We ran optB86b-vdW on the (110) face of Al1 Co1 Cu1 (space group F4̄3m) (9.7 Å film) (remark: doubtful) and found that its density of states within about 0.2 eV of the Fermi level is 0.692 states/eV per atom.

We ran HSE06@PBE on the (100) face of Al1 Ga1 N3 Y1 (space group P2₁) (15.3 Å film) and found that its ionization potential is 4.61 eV.

When Cs2AgVO4 (space group Cmc21) is calculated with PBE, the hole mass (harmonic mean over directions) is 4.192 m_e.

When the (110) surface of β-HgS (space group F-43m) (14.6 Å film) is calculated with PBE, the computed smallest direct gap is 0.337 eV. Experimentally, HgS (F-43m) has an optical gap of 0.54 eV (film, absorption edge from transmission and reflection).

We ran SCAN on zirconium trialuminide (space group Fmmm) and found that its density of states within about 0.4 eV of the Fermi level is 0.271 states/eV per atom.

We ran PBE+D3(BJ) on the neutral point defect Se(Te) (site 3 of 8) in a sheet of Bi5 Sb1 Se1 Te8 (30-atom cell) and found that its ionization potential is 5.27 eV.

When Ge2SSe (space group Pmc21) is calculated with GLLB-SC, the computed smallest direct gap is 1.808 eV. In the lab, Ge2SSe (alloy, Pnma) shows a smallest direct gap of 1.38 eV (polarised absorption and photoreflectance).

We ran vdW-DF-cx on a 2D form of Br1 C1 Y1 (space group C2/m) (2 layers) and found that its work function is 4.66 eV.